Computed values

At the r2SCAN level, MnBe2 (space group P6_3/mmc, hexagonal) shows a shear modulus of 154 GPa and a Young's modulus of 309 GPa. According to r2SCAN, Ru5Si3 (space group P4/mmm, tetragonal) has a shear modulus of 145 GPa and a Young's modulus of 372 GPa. At the r2SCAN level, MgCo2O4 (space group Cmcm) shows a shear modulus of 125 GPa and a Young's modulus of 316 GPa. According to r2SCAN, Zr2NTe2 (space group P-3m1) has a shear modulus of 19 GPa and a Young's modulus of 49 GPa. At the r2SCAN level, Ba3Ca4Ru (space group C2/m, monoclinic) shows a shear modulus of 8 GPa and a Young's modulus of 19 GPa. Experimentally, Ga2Se3 (F-43m) has a Young's modulus of 60.5 GPa (Berkovich nanoindentation). At the r2SCAN+rVV10 level, beta-digallium triselenide (space group Cc, monoclinic) shows a shear modulus of 25 GPa and a Young's modulus of 61 GPa. According to r2SCAN, KBaYWO6 (space group F-43m, cubic) has a shear modulus of 83 GPa and a Young's modulus of 210 GPa. According to r2SCAN+rVV10, Pt2SiS6 (space group Pnnm, orthorhombic) has a shear modulus of 47 GPa and a Young's modulus of 125 GPa. At the r2SCAN level, gadolinium borate (GdBO3) (space group R-3c, rhombohedral) shows a shear modulus of 52 GPa and a Young's modulus of 139 GPa. According to r2SCAN+rVV10, Ge2Te3 (space group P-31m) has a shear modulus of 10 GPa and a Young's modulus of 24 GPa. At the r2SCAN level, Ta4MoReN4 (space group Cmmm, orthorhombic) shows a shear modulus of 208 GPa and a Young's modulus of 519 GPa. At the r2SCAN+rVV10 level, Na2SnBi (space group P4/mmm) shows a shear modulus of 19 GPa and a Young's modulus of 47 GPa. According to r2SCAN, TaNbNi8 (space group P4/m, tetragonal) has a shear modulus of 79 GPa and a Young's modulus of 213 GPa. According to r2SCAN, Na5CuSb2 (space group R-3m, rhombohedral) has a shear modulus of 8 GPa and a Young's modulus of 21 GPa. According to r2SCAN+rVV10, NOF (space group Pnma) has a shear modulus of 7 GPa and a Young's modulus of 16 GPa. According to r2SCAN, KMgCrO4F (space group Pna21) has a shear modulus of 28 GPa and a Young's modulus of 69 GPa. At the r2SCAN level, ScNb3Tc2Ru2H (space group P4/mmm) shows a shear modulus of 100 GPa and a Young's modulus of 261 GPa. At the r2SCAN+U level, FeAuO2 (space group P4_12_12, tetragonal) shows a shear modulus of 13 GPa and a Young's modulus of 38 GPa. At the r2SCAN+U level, lithium metatitanate (Li2TiO3) (space group C2/c, monoclinic) shows a shear modulus of 98 GPa and a Young's modulus of 236 GPa. According to r2SCAN, Hf2IrAl3 (space group R-3m, rhombohedral) has a shear modulus of 107 GPa and a Young's modulus of 263 GPa. According to r2SCAN, YZrNbB6 (space group P6mm) has a shear modulus of 219 GPa and a Young's modulus of 499 GPa. According to r2SCAN+rVV10, Tl2GaAlTe4 (space group I-42m) has a shear modulus of 17 GPa and a Young's modulus of 43 GPa. At the PBEsol level, Sc2Al5Si (space group P4/mmm, tetragonal) shows a shear modulus of 56 GPa and a Young's modulus of 140 GPa. According to r2SCAN, In2Ga3O6N (space group Pmma) has a shear modulus of 82 GPa and a Young's modulus of 214 GPa.